DFT results

With DFT-PBEsol, we obtain for W substituting for Co in TaCo2Al [Fm-3m] (1 in 16) a substitution energy of 1.66 eV.
Calculations on As incorporated on the Ge sublattice in Sc<sub>4</sub>Ru<sub>7</sub>Ge<sub>6</sub> [Im-3m] (sublattice concentration 1/12) with DFT-r2SCAN yield a lattice parameter a of 8.109 Å, an average distance from the dopant site to its 5 nearest neighbors of 2.520 Å and a volumetric strain based on volume per atom of -0.024 %.
Calculations on Bi incorporated on the Sb sublattice in Zr<sub>5</sub>FeSb<sub>3</sub> [P6<sub>3</sub>/mcm] (sublattice concentration 1/12) with DFT-r2SCAN (remark: doubtful) yield a total spin moment per cell of 6.562 μ_B.
With PET-OMAD-S (machine-learned potential), we obtain for a neutral vacancy on the Ca sublattice (site 1 of 3) in Ca<sub>5</sub>Ga<sub>3</sub> [Fmmm] (Ga-rich environment, 32 atoms per supercell) a formation energy E<sub>f</sub> of 0.72 eV.
Calculations on Mg substituting for Zn in Zr4ZnN3 [P63/mmc] (1 in 6) with DFT-PBEsol yield a density of electronic states g(E) within roughly 0.4 eV on either side of the Fermi level of 0.431 states/eV per atom.
With WC, we obtain for a film with its surfaces parallel to the (001) planes of CaPd<sub>2</sub>Sn (around 11 Å in thickness, indices relative to the ordered structure's axes) a density of electronic states g(E) within roughly 0.2 eV on either side of the Fermi level of 0.388 states/eV per atom.
With DFT-PBEsol, we obtain for a Cd<sub>3</sub>Se<sub>2</sub>Te(010) slab [Fdd2] (film thickness 6.6 Å) a surface formation energy of 0.32 J m⁻².
Calculations on Ti substituting for Lu (8-fold site) in Lu5Sn3 [P63/mcm] (10% Ti) with DFT-HSE06 (remark: doubtful) yield a total spin moment per cell of 2.802 μ_B and a maximum atom-resolved spin moment of 1.725 μ_B.
Calculations on V<sub>2</sub>WFe [Fm-3m] with DFT-r2SCAN yield a calculated E<sub>gap</sub> of 0.00 eV.
Calculations on the (010) surface of KTlO [C2/m] (5.4 Å film) with DFT-PBEsol yield an electron affinity χ of 2.49 eV.
With DFT (LDA), we obtain for Sb substituting for P in MgPt5P [P4/mmm] (1 in 4) a density of electronic states g(E) within roughly 0.4 eV on either side of the Fermi level of 0.437 states/eV per atom.
With DFT (LDA), we obtain for P incorporated on the Si sublattice in GeSiC<sub>3</sub> [R-3m] (sublattice concentration 1/8) (remark: doubtful: it includes the strain energy of another functional's geometry) a substitution energy of 1.24 eV.
With DFT-r2SCAN, we obtain for Cd2ZnNAs [P21/m] an average bond length from Cd to its 2 closest atoms of 2.414 Å.
Calculations on a SrAgTeF(100) slab [P4/nmm] (film thickness 10.7 Å) with OFR2 (remark: doubtful: it includes the strain energy of another functional's geometry) yield a surface formation energy of 0.60 J m⁻².
Calculations on a neutral vacancy on the Y sublattice (6-fold site) in Y<sub>7</sub>CoI<sub>12</sub> [R-3] (vs. pure elements, 40 atoms/cell) with r2SCAN+rVV10 (remark: doubtful: it includes the strain energy of another functional's geometry) yield a formation energy E<sub>f</sub> of 1.49 eV.
With DFT-r2SCAN, we obtain for Zr<sub>3</sub>Te<sub>2</sub>Se [R32] a Voigt–Reuss–Hill shear modulus of 63.61 GPa, a polycrystalline Young's modulus (Hill) of 159.0 GPa, an energy relative to the composition-weighted average of ZrTe and ZrSe in their P-6m2 forms of 44.32 meV/atom, a VRH Poisson's ratio of 0.250, a longitudinal sound velocity v<sub>l</sub> (polycrystalline) of 5.100 km/s and a transverse elastic wave velocity in the polycrystal of 2.945 km/s.
Calculations on a Co<sub>3</sub>PdNi(001) slab [Cmcm] (film thickness 4.0 Å) with DFT-PBEsol yield a magnetic moment per atom of 1.29 μ_B/atom.
Measurements on HgS (phase not stated) find an ionisation energy of 5.9 eV (photoelectric threshold). Calculations on a HgS(100) slab [Pmmn] (film thickness 8.4 Å) with DFT-PBEsol yield a valence band maximum below the vacuum level of 5.78 eV.
With r2SCAN+D3(BJ), we obtain for Sb incorporated on the Te sublattice (site 2 of 2) in ZrTe<sub>2</sub> [P6<sub>3</sub>mc] (sublattice concentration 1/16) a substitution energy of 1.48 eV.
Calculations on a Cd<sub>2</sub>ZnWO<sub>6</sub>(010) slab [P2<sub>1</sub>/c] (film thickness 5.5 Å) with DFT-r2SCAN yield an electron affinity χ of 3.99 eV.
Calculations on V substituting for Hf (site 1 of 2) in Hf4Zr2C5 [R-3m] (1 in 12) with DFT-PBEsol yield a density of electronic states g(E) within roughly 0.4 eV on either side of the Fermi level of 0.427 states/eV per atom.
With PET-MAD-S 1.6 (machine-learned potential), we obtain for a neutral vacancy on the Ti sublattice (site 2 of 3) in ZrTi<sub>3</sub>Pt<sub>4</sub>Si<sub>4</sub> [Pm] (vs. pure elements, 24 atoms/cell) a formation energy E<sub>f</sub> of 3.02 eV.
With EAM (force field), we obtain for Fe<sub>2</sub>Ni<sub>5</sub> [C2/c] an average volume per atom of 11.2 Å^3/atom.
With PET-MAD-S 1.6 (machine-learned potential), we obtain for CuIn<sub>4</sub>AlSe<sub>8</sub> [P-42m] a formation energy of -0.71 eV/atom.
Calculations on Ti<sub>2</sub>W<sub>2</sub>C<sub>3</sub> [R3m] with r2SCAN+D3(BJ)-ATM+SOC yield a density of electronic states g(E) within roughly 0.4 eV on either side of the Fermi level of 0.411 states/eV per atom.
With DFT-HSE06, we obtain for ZrCuSn [P6<sub>3</sub>mc] (remark: doubtful: it includes the strain energy of another functional's geometry) a formation energy of -0.47 eV/atom.
With DFT-PBEsol, we obtain for vanadium incorporated on the Mo sublattice in Ta<sub>4</sub>Mo<sub>2</sub>RuCo [R-3m] (sublattice concentration 1/8) a density of electronic states g(E) within roughly 0.4 eV on either side of the Fermi level of 0.558 states/eV per atom, an electron spin polarization in an energy window around E<sub>F</sub> of 23.01 %, a total spin moment per cell of 4.117 μ_B and a maximum atom-resolved spin moment of 1.006 μ_B.
Calculations on a CaCu<sub>2</sub>Al(11-20) slab [R-3m] (film thickness 12.6 Å) with DFT-PBEsol yield a work function Φ of 4.06 eV.
Calculations on P incorporated on the O sublattice (site 4 of 6) in In<sub>2</sub>CrMnO<sub>6</sub> [P1] (sublattice concentration 1/18) with r2SCAN+rVV10 yield a total spin moment per cell of 20 μ_B and a maximum atom-resolved spin moment of 3.505 μ_B.
Experimentally, Hg2V2O7 (Pnma) has a volume of 12.73 Å³/atom (diffraction). Calculations on Hg2V2O7 [C2/m] with PET-OMAD-S (machine-learned potential) yield an average volume per atom of 14.5 Å^3/atom.
With DFT-HSE06, we obtain for a Ga<sub>5</sub>P<sub>4</sub>Sb(100) slab [I-4] (film thickness 17.6 Å) a calculated E<sub>gap</sub> of 1.76 eV.
With BLYP, we obtain for PdIn<sub>2</sub> [I4/mcm] (remark: doubtful: it includes the strain energy of another functional's geometry) a formation energy of -0.27 eV/atom.